First-principles data

Calculations on Y₅NiAu₄ [P4/mmm] with r²SCAN yield a cell volume per atom of 22 Å³ per atom. Calculations on Zn2Si2P3Sb [C2] with PET-OMat-S (machine-learned potential) yield a cell volume per atom of 21 Å³ per atom. Calculations on SnS2 [Pa-3] with vdW-DF3-opt1 yield a cell volume per atom of 21 Å³ per atom. Calculations on Nb₅VMoMn [Amm2] with PBEsol yield a cell volume per atom of 16 Å³ per atom. Calculations on Sb₂Te₂O₇ [C2/m] with PBEsol yield a cell volume per atom of 16 Å³ per atom. With PBEsol, we obtain for Au₄Pd₃ [Immm] a cell volume per atom of 16 Å³ per atom. With r²SCAN, we obtain for Y₄SbP₂Bi [P4/mmm] a cell volume per atom of 27 Å³ per atom. With LDA, we obtain for gallium-III [I4/mmm] a cell volume per atom of 17 Å³ per atom. Experiment gives Ga (Cmcm) a volume of 18.68 Å³/atom (257 K, diffraction). Calculations on Ra₂IBr₇ [P1] with PBEsol yield a cell volume per atom of 35 Å³ per atom. Calculations on Ca2Ag3Au5P4 [Pm] with PBEsol yield a cell volume per atom of 18 Å³ per atom. With SOGGA, we obtain for K₂MgSnTe₄ [I-42m] a cell volume per atom of 32 Å³ per atom. With HSE06, we obtain for Ca₄Zn₂N₂BiSb [Pm] a cell volume per atom of 22 Å³ per atom.